DFT results

With DFT-PBE, we obtain for a neutral vacancy on the Nb sublattice (V_{Nb}) in Li2NbSbO6 (R3) (supercell size: 40 atoms) a net spin moment of the cell of 5.001 μB and a largest spin moment on one atom of 0.556 μB. With DFT (LDA), we obtain for InGaO2 (P3m1) (remark: doubtful: it includes the strain energy of another functional's geometry) a formation energy of -1.51 eV per atom. Calculations on a neutral In interstitial in Cu2InGaO4 (P-3m1) (32-atom cell) with DFT-PBEsol yield a computed gap between filled and empty levels of 0.000 eV. With DFT (r2SCAN), we obtain for a neutral Si vacancy in pyrite-type SiAs2 (Pa-3) (24-atom cell) a density of states within about 0.4 eV of the Fermi level of 0.341 states/eV per atom. With DFT-PBE, we obtain for an O substitutional on F (O_{F}) in potassium tetrafluoroaurate(III) (KAuF4) (I4/mcm) (site fraction 1/16) a net spin moment of the cell of 1 μB and a largest spin moment on one atom of 0.683 μB. With SevenNet-0+D3(BJ) (machine-learned potential), we obtain for a neutral vacancy on the Te sublattice (V_{Te}) in wurtzite magnesium telluride (Mg-rich case, periodic cell with 36 atoms) a formation energy of 1.62 eV. Calculations on a neutral single vacancy (V_{Rb}) (site 2 of 8) in elemental rubidium (Rb) (P1) (supercell size: 24 atoms) with DFT-PBE yield a mean outward shift of the defect site's first shell of neighbours of -0.148 Å and a largest shift of a host atom of 0.517 Å. With DFT (r2SCAN), we obtain for a P substitutional on N (P_{N}) in Ti2CN (I41/amd) (site fraction 1/8) a lattice constant a of 4.328 Å, a lattice constant c of 8.713 Å, a mean distance from the doped site to its 6 nearest neighbours of 2.301 Å and a change in volume per atom of 3.769 %. Calculations on CsRbPbSnCl6 (P2/m) with DFT-PBEsol yield a formation energy of -1.50 eV per atom. With LAK, we obtain for Sn substituting for Sb (site 2 of 3) in a sheet of BiSb3S3Te3 (1 in 6) (remark: doubtful: the moment doesn't fit the electron count, so bands are partly filled on this k-mesh) a net spin moment of the cell of 0.778 μB and a largest spin moment on one atom of 0.160 μB. With DFT-PBEsol, we obtain for the (11-20) surface of MgScGaO4 (R3m) (8.2 Å film) an ionization energy of 5.70 eV. Calculations on BaCaZr2O6 (Fm-3m) with DFT-PBE yield an electron effective mass of 0.52 electron masses. Calculations on TaW2 (001) (Fmmm) (thickness t = 6.8 Å) with SevenNet-l3i5 (machine-learned potential) yield a surface energy of 3.01 J/m². With DFT-PBEsol, we obtain for BaTl2 (11-20) (P63/mmc) (thickness t = 5.2 Å) a mean distance to the nearest neighbour of 3.207 Å, a distance between the film's outermost nuclei of 2.774 Å and a shortest distance between two atoms of 2.968 Å. Calculations on a neutral Ga vacancy (site 1 of 5) in Ga5AlAs6 (Pm) (24-atom cell) with PBEsol+D3(BJ) yield a computed widest gap near the Fermi level of 0.446 eV and a computed gap between filled and empty levels of 0.000 eV. With DFT-PBE, we obtain for a neutral Al-on-Ga antisite (Al_{Ga}) (site 1 of 3) in Ga3AlO6 (Cm) (30-atom simulation cell, with respect to the elemental phases) a formation energy of -2.92 eV. Calculations on B20 cobalt monogermanide (P213) with DFT-PBE yield a density of 8.773 g/cm³, a mean distance to the nearest neighbour of 2.378 Å, a lattice constant a of 4.636 Å and a mean distance from Ge to its 13 nearest neighbours of 2.667 Å. Experimentally, it has a = 4.631 Å (B20 (FeSi type), X-ray powder diffraction). Experimentally, CoGe (Ni3Sn4 type, C2/m) has a density of 8.24 g/cm³ (pycnometric). Calculations on B1 chromium mononitride with CHGNet 0.3.0 (machine-learned potential) (remark: not the ground state) yield a volume of 9.0 Å³ per atom. Measurements on it find a volume of 8.92 Å³/atom (diffraction). Calculations on a (110)-oriented surface of molybdenum monoboride (MoB) (I41/amd) (thickness t = 6.6 Å) with DFT-PBE (remark: doubtful: it includes the strain energy of another functional's geometry) yield a surface energy of 2.74 J/m². With DFT (LDA), we obtain for hcp copper (10-11) (P63/mmc) (thickness t = 3.9 Å) a density of states within about 0.2 eV of the Fermi level of 0.355 states/eV per atom. Calculations on GaAlSb2 (11-20) (R3m) (thickness t = 8.6 Å) with HSE06@PBE yield an ionization energy of 4.94 eV. With DFT (LDA), we obtain for a thin film exposing the (0001) face of Cu3Sn (ca. 9 Å thick, outermost tin exchanged for gold) (remark: doubtful) a density of states within about 0.2 eV of the Fermi level of 0.272 states/eV per atom. Calculations on Cd2ZnS2Se (11-20) (P3m1) (thickness t = 8.3 Å) with DFT (r2SCAN) yield an ionization energy of 6.21 eV. Calculations on a neutral vacancy on the Pd sublattice (V_{Pd}) in PdTeSe (P3m1) (supercell size: 27 atoms) with DFT-PBEsol yield a mean outward shift of the defect site's first shell of neighbours of 0.241 Å and a largest shift of a host atom of 0.375 Å.